Simulation summary

Task: estimate the r2SCAN result for the (001) surface of BaY2NiO5 in P4/mbm (no spin).
Answer: surface energy 1.57 J/m2

Q: What does PBEsol give for Si: silicon with 2 O and 1 H added, in charge state −1, structure 3415a7?
A: The energy from the start is 0.59 eV.

Task: estimate the r2SCAN result for Ba(OH)Br·2H2O in P4/nmm.
Answer: volume 12.4 Å³/atom
Experimentally, it has a volume of 12.17 Å³/atom (diffraction).

Task: estimate the HSE06 with charge correction, and PBE+U band edges corrected to HSE06 result for magnesium in Al13Ga23N36.
Answer: level above the valence edge 0.4416 eV